DFT results

Calculations on cubic Rh4Cu3CaO12 (Im-3, cubic) with r2SCAN yield an average volume per atom of 10 Å3/atom.
As measured, TiO2 (P42/mnm) has a volume of 10.41 Å³/atom (diffraction). Calculations on triclinic titanium dioxide (P-1, triclinic) with r2SCAN yield an average volume per atom of 12 Å3/atom.